| formula | symmetry | case | experiment | theory | remark | result |
|---|---|---|---|---|---|---|
| Cs2CaCl2I2(100) slab | I4/mmm, No. 139 | 13.5 Å thick film | - | HSE03 | doubtful: it includes the strain energy of another functional's geometry | E_surf 0.2 J/m² |
| Lu3In5 | Cmmm, No. 65 | - | - | r2SCAN meta-GGA | - | formation energy per atom -0.5 eV per atom |
| Ni2In3(11-20) slab | P-3m1, No. 164 | 6.5 Å thick film | - | AM05 | - | electron work function 4.1 eV |
| UCuBi2(100) slab | P4/nmm, No. 129 | 9.0 Å thick film | - | DFT (PBEsol) | not the ground state | electronic density of states near the Fermi level (within about 0.2 eV) 2.182 states/eV per atom; electron spin polarization in an energy window around E_F 76.70 %; maximum spin magnetic moment on a single atom 2.285 μB |
| chalcopyrite MgSiAs2 | I-42d, No. 122 | Ru-for-Mg substitution, 1 in every 10 substituted | - | DFT-LDA | doubtful: the moment doesn't fit the electron count, so bands are partly filled on this k-mesh | calculated energy gap between occupied and unoccupied states 0.000 eV |
| Sn4AsTe2S | P2/m | - | - | r2SCAN+rVV10 | - | electronic density of states near the Fermi level (within about 0.4 eV) 0.348 states/eV per atom |
| RbHS(11-20) slab | R3m, No. 160 | 10.3 Å thick film | - | optB86b-vdW | doubtful: it includes the strain energy of another functional's geometry | E_surf 0.3 J/m² |
| Pd2Ag7 | P-31m, No. 162 | Au-for-Ag substitution (next to 10 Ag and 2 Pd), 1 in every 21 substituted | - | DFT (PBEsol) | doubtful | electronic density of states near the Fermi level (within about 0.4 eV) 0.356 states/eV per atom |
| Mg3RuRh2Sn3(10-10) slab | P-62m, No. 189 | 6.5 Å thick film | - | r2SCAN+D3(BJ)-ATM | - | E_surf 1.5 J/m² |
| ZrVSe4(100) slab | P2_1, No. 4 | 11.1 Å thick film | - | PBEsol+DMFT | - | largest unscreened (instantaneous) d-shell local moment 2.012 μB |
| Co4Ga3Al(110) slab | P4/mmm, No. 123 | 6.0 Å thick film | - | DFT-LDA | doubtful: it includes the strain energy of another functional's geometry | E_surf 2.2 J/m² |
| TiTaZnC(11-20) slab | R3m, No. 160 | 9.2 Å thick film | - | HSE06 hybrid DFT | - | electronic density of states near the Fermi level (within about 0.2 eV) 0.372 states/eV per atom |
| Sr2SnO4 | Cmce | (110) surface, 5.2 Å film | bulk Sr2SnO4 (Cmce): optical gap 4.6 eV (roughly, at an unstated temperature, by optical absorption) | HSE06 hybrid DFT | - | calculated E_g 3.6 eV |
| Ba2MgZn3Al4 | P-4m2, No. 115 | - | - | r2SCAN meta-GGA | - | electronic density of states near the Fermi level (within about 0.4 eV) 0.483 states/eV per atom |
| Hf2Au8Zn | Immm, No. 71 | - | - | PET-OMat-S (machine-learned potential) | - | formation energy per atom -0.4 eV per atom |
| PrAgSb2 | P4/nmm | (100) surface, 4.3 Å film | - | MS-PBEl | doubtful: it includes the strain energy of another functional's geometry | E_surf 0.8 J/m² |
| Sr3Al3Ge2NbO14 | P321, No. 150 | - | - | r2SCAN meta-GGA | - | 50th-percentile optical transition energy 10.40 eV |
| CuMnGaSeS2 | P1, No. 1 | - | - | DFT (PBEsol) | not the ground state; doubtful: the gap is so narrow that the bands may be crossed or inverted | calculated E_g 0.1 eV |
| Au2Zn3Sn2 | P6_3/mmc, No. 194 | - | - | r2SCAN+SOC | - | electronic density of states near the Fermi level (within about 0.4 eV) 0.306 states/eV per atom |
| D022 NbAl3 | - | vanadium-for-Al substitution (site 2 of 2), 1 in every 27 substituted | - | DFT (PBEsol) | - | substitution energy 1.7 eV |
| Cu3Au-type TiIr3 | - | Ag-for-Ti substitution, 1 in every 8 substituted | - | HSE06 hybrid DFT | - | electronic density of states near the Fermi level (within about 0.4 eV) 0.622 states/eV per atom |
| ScInS2 | P6_3/mmc, No. 194 | P-for-S substitution, 1 in every 16 substituted | - | AM05 | doubtful: it includes the strain energy of another functional's geometry | substitution energy 2.4 eV |
| CdHg6SeTe6 | Imm2 | neutral Se-on-Hg antisite (site 3 of 3), 28-atom cell | - | HSEsol | - | calculated largest eigenvalue gap in the neighborhood of the Fermi level 0.442 eV; calculated energy gap between occupied and unoccupied states 0.442 eV |
| Cu2ZnGaTe4 | I-42m, No. 121 | Mn-for-Cu substitution, 1 in every 8 substituted | - | PBEsol+DMFT | - | maximum PM-phase persistent d-shell moment 4.255 μB; largest unscreened (instantaneous) d-shell local moment 4.310 μB |